tetragonal Nb2CN (I4/mmm, #139) | DFT-PBE | calculated bandgap energy 0.0 eV
tetragonal NiRuGdSi2 (I-4m2, #119), +1.5% axial strain in the [001] direction | DFT-r2SCAN | calculated bandgap energy 0.0 eV
hexagonal SiGe (P-6m2, #187), -0.5% biaxial strain parallel to (10-10) | GW (G0W0 from PBE) | calculated bandgap energy 0.8 eV [measured: Si0.5Ge0.5 (alloy, amorphous): optical gap = 1.45 eV (film, hydrogenated a-Si,Ge:H, about 50 at.% Ge, glow discharge, Tauc plot)]
monoclinic Nb4Ta3N7 (C2/m, #12), at 3 gigapascals | DFT-r2SCAN | calculated bandgap energy 0.0 eV
hexagonal Ge3Si (P63mc, #186) | PBE0 | calculated bandgap energy 1.5 eV
wurtzite InAs (P63mc, #186) | BLYP | calculated bandgap energy 0.0 eV [measured: InAs (wurtzite, P63mc): band gap = 0.48 eV (nanostructure, 10 K, polarized photocurrent spectroscopy)]
zinc-blende ZnO | DFT-PBEsol | calculated bandgap energy 0.7 eV [measured: band gap = 3.27 eV (zinc blende)]
monoclinic Ni6Pt7Co (C2/m, #12), uniaxial [001] strain of +1.5%, laterally clamped | DFT (LDA) | calculated bandgap energy 0.0 eV
trigonal MoWS4 (P-3m1, #164), -0.5% biaxial strain parallel to (0001) | PBE+D3(BJ) | calculated bandgap energy 0.8 eV [measured: unstrained MoWS4 (alloy, P63/mmc): band gap = 1.4 eV (photoluminescence at ambient conditions)]
tetragonal CrTaN2 (P4/mmm, #123), +3% biaxial strain parallel to (001) | DFT-PBEsol | calculated bandgap energy 0.0 eV
HgBr (I4/mmm), -1.6% uniaxial strain along [100] | DFT-r2SCAN | calculated bandgap energy 2.2 eV
TiWSi4 (Amm2), -3.6% biaxial strain in the (001) plane, other dimensions held | TPSS | calculated bandgap energy 0.0 eV
hexagonal Ga2SeS (P63mc, #186), -1% biaxial strain parallel to (0001) | HSE06@PBE | calculated bandgap energy 2.1 eV
orthorhombic Zr3HfO8 (Amm2, #38) | rSCAN | calculated bandgap energy 4.7 eV
monoclinic Fe2ZnMgF10 (C2, #5) | WC (remark: not the ground state) | calculated bandgap energy 1.1 eV
CuAu-ordered GaInSb2 (P-4m2, #115), +1.6% axial strain in the [100] direction | DFT-PBEsol | calculated bandgap energy 0.0 eV [measured: unstrained Ga0.5In0.5Sb (alloy, F-43m): band gap = 0.43 eV]